* RuHfCa2O6 (space group C2/m): SevenNet-0 (machine-learned potential) volume 12.5 Å³ per atom
* WMoSe2Te2 (space group P3m1), +0.8% uniaxial strain along [1-100]: rev-vdW-DF2 volume 23.0 Å³ per atom
* NiCoV6 (space group Pm-3), uniaxially strained by +3% along [001]: r2SCAN volume 12.6 Å³ per atom
* scheelite lanthanum niobate, (001) in-plane biaxial strain of +1%: PET-MAD-S 1.6+D3(BJ) (machine-learned potential) volume 14.1 Å³ per atom [experimental value: unstrained LaNbO4 (C2/c): volume 13.85 Å³/atom (diffraction)]
* NiMn5O8 (space group R-3m): MACE-MPA-0 (machine-learned potential) (remark: not the ground state) volume 11.5 Å³ per atom
* hafnium oxide (HfO2) (space group P42/nmc), uniaxially strained by -2% along [001]: PET-OMat-S (machine-learned potential) volume 11.1 Å³ per atom [experimental value: unstrained HfO2 (P21/c): volume 11.53 Å³/atom (diffraction)]
* Zn7CdS8 (space group P3m1): LDA volume 19.6 Å³ per atom
* GeSiO4 (space group P21), at 4 GPa: CHGNet 0.3.0 (machine-learned potential) volume 13.9 Å³ per atom